{"formula": "NbRuCN", "sg": "Amm2, orthorhombic", "case": "on the lattice of RuMoCN", "xc": "HISS", "density of electronic states g(E) within roughly 0.2 eV on either side of the Fermi level [states/eV per atom]": 0.340}
{"formula": "Cs2Ac2SeS3", "sg": "Pm", "case": "-0.8% uniaxial strain along [100]", "xc": "r²SCAN", "static relative permittivity": 11.3}
{"formula": "AlNaP2Se3S3", "sg": "P1, triclinic", "xc": "r2SCAN+D3(BJ)", "ΔHf [eV per atom]": -0.71}
{"formula": "MnHf2", "sg": "I4/mmm, tetragonal", "xc": "GGA-PBEsol", "elastic constant C13 [GPa]": 88.45, "elastic constant C33 [GPa]": 212.2, "elastic constant C44 [GPa]": 13.82, "VRH Poisson's ratio": 0.390, "polycrystalline longitudinal sound velocity [km s⁻¹]": 3.683, "aggregate shear-wave velocity VS [km s⁻¹]": 1.562}
{"formula": "Nb2Al", "sg": "P63/mmc", "xc": "TPSS", "average volume per atom [Å³/atom]": 17.1}
{"formula": "Hg7BeSSe7", "sg": "P3m1, trigonal", "xc": "PET-MAD-S 1.6+D3(BJ) (machine-learned potential)", "lowest zone-center optical phonon frequency (negative if imaginary) [1/cm]": 13.25}
{"formula": "Cs3H2F", "sg": "Immm, orthorhombic", "case": "+0.75% biaxial strain in the (001) plane", "xc": "HSE", "computed Eg (direct) [eV]": 3.792}
{"formula": "Al4AsSb3", "sg": "I-42m", "xc": "GGA-PBEsol", "remark": "doubtful", "average high-frequency dielectric constant": 11.59, "isotropic average of the lattice thermal conductivity tensor at 300 K [W/(m K)]": 29.14, "lattice thermal conductivity perpendicular to the c axis at 300 K [W/(m K)]": 30.60, "c-axis lattice thermal conductivity at 300 K [W/(m K)]": 26.23, "direction-averaged lattice contribution to the thermal conductivity at 300 K with every element isotopically pure [W/(m K)]": 29.64, "directionally averaged long-wavelength refractive index": 3.404}
{"formula": "Ga2InAg3Te6", "sg": "C2, monoclinic", "xc": "PBE0", "computed bandgap energy [eV]": 1.16}
{"formula": "ZrMgN2", "sg": "R-3m, rhombohedral", "case": "-3% biaxial strain in the (0001) plane", "xc": "GGA-PBEsol", "lowest zone-center optical phonon frequency (negative if imaginary) [1/cm]": 177.6, "isotropic average of the lattice thermal conductivity tensor at 300 K [W/(m K)]": 26.33, "lattice thermal conductivity perpendicular to the c axis at 300 K [W/(m K)]": 30.99, "direction-averaged lattice contribution to the thermal conductivity at 300 K with every element isotopically pure [W/(m K)]": 27.96}
{"formula": "I2Cl", "sg": "P1, triclinic", "xc": "PET-OMAD-S+D3(BJ) (machine-learned potential)", "maximum zone-centre vibrational frequency of the computational cell [1/cm]": 311.1}
{"formula": "Zr4SeS", "sg": "P-6m2", "xc": "GGA-PBEsol", "bulk modulus B [GPa]": 122}
{"formula": "AuNbTi", "sg": "P4/nmm, tetragonal", "xc": "HSE", "bulk modulus B [GPa]": 162}
{"formula": "Cs4SSe", "sg": "R-3m, rhombohedral", "xc": "EV93", "remark": "doubtful", "direction-averaged hole mass mh (harmonic mean) [m0]": 2.259}
{"formula": "gallium (Ga)", "sg": "R-3m, rhombohedral", "case": "at 3 GPa", "expt.": "Ga (Cmce) at ambient pressure: highest zone-centre phonon 246 cm⁻¹ (Raman scattering)", "xc": "r²SCAN", "remark": "without LO-TO splitting", "top zone-centre optical mode [1/cm]": 305}
{"formula": "CsTlAg2Br3Cl", "sg": "P1", "xc": "GGA-PBEsol", "direction-averaged hole mass mh (harmonic mean) [m0]": 0.833, "Voigt–Reuss–Hill shear modulus [GPa]": 3.89, "VRH-averaged elastic modulus E [GPa]": 10.41, "maximum zone-centre vibrational frequency of the computational cell [1/cm]": 277.5, "VRH Poisson's ratio": 0.337, "polycrystalline longitudinal sound velocity [km s⁻¹]": 1.755}
{"formula": "NiCu2Mo", "sg": "P4/mmm, tetragonal", "case": "on the lattice of MoRu2Ni", "xc": "SOGGA", "magnetic moment per atom [μB/atom]": 0.66}
{"formula": "PtIrSi2", "sg": "Pmc2_1, orthorhombic", "xc": "HSE", "ΔHf [eV per atom]": -0.90}
{"formula": "SnTiZr2", "sg": "P4/mmm, tetragonal", "xc": "LDA", "remark": "doubtful: the cell and its end members may not have kept one structure", "mixing enthalpy with respect to Pm-3m Ti3Sn and Pm-3m Zr3Sn [meV/atom]": 14.24}
{"formula": "InCsSe2", "sg": "C2/c, monoclinic", "xc": "PET-OMat-S+D3(BJ) (machine-learned potential)", "average volume per atom [Å³/atom]": 36.9}
{"formula": "Al2InSbAs2", "sg": "P3m1, trigonal", "xc": "LDA", "elastic constant C13 [GPa]": 35.41, "elastic constant C33 [GPa]": 122.0, "elastic constant C44 [GPa]": 28.80, "VRH Poisson's ratio": 0.280, "theoretical Vickers hardness (Hv, empirical model) [GPa]": 4.930, "polycrystalline longitudinal sound velocity [km s⁻¹]": 4.768}
{"formula": "Rb2CsBr3", "sg": "P-3m1, trigonal", "case": "on the lattice of CsRb2Cl3", "xc": "PET-MAD-S 1.6 (machine-learned potential)", "remark": "without LO-TO splitting", "top zone-centre optical mode [1/cm]": 124}
{"formula": "SnSSe", "sg": "P21/m", "xc": "rVV10", "remark": "without LO-TO splitting", "top zone-centre optical mode [1/cm]": 281}
{"formula": "YCo4Sn", "sg": "Cmmm", "xc": "HSEsol", "magnetic moment per atom [μB/atom]": 1.27}
{"formula": "GaYH6", "sg": "R-3m, rhombohedral", "xc": "GGA-PBEsol", "density of electronic states g(E) within roughly 0.2 eV on either side of the Fermi level [states/eV per atom]": 0.113}
{"formula": "InKO2", "sg": "R-3m, rhombohedral", "xc": "GGA-PBEsol", "static relative permittivity": 10.3}
{"formula": "HfCu", "sg": "P4/nmm", "xc": "LDA", "remark": "doubtful: it includes the strain energy of another functional's geometry", "ΔHf [eV per atom]": -0.15}
{"formula": "HgAg2SiSe4", "sg": "I-42m, tetragonal", "xc": "rev-vdW-DF2", "computed bandgap energy [eV]": 0.00}
{"formula": "Te2O2I7Br", "sg": "P1, triclinic", "xc": "LDA", "computed bandgap energy [eV]": 1.31}
{"formula": "BaBiO2I", "sg": "I4mm", "case": "+6.75% shear strain between [100] and [001]", "xc": "AM05", "elastic strain energy [meV/atom]": 3.289, "shear stress [GPa]": 0.638}
{"formula": "Ba3As2P4N8O6", "sg": "P-1, triclinic", "case": "-1.2% uniaxial strain along [001]", "xc": "r²SCAN", "average volume per atom [Å³/atom]": 13.6}
{"formula": "K2SrTa2O7", "sg": "I4/mmm", "case": "at 6 GPa", "xc": "r²SCAN", "lowest zone-center optical phonon frequency (negative if imaginary) [1/cm]": 70.56, "average high-frequency dielectric constant": 3.889, "directionally averaged long-wavelength refractive index": 1.972, "signed birefringence (nε − nω)": -0.096}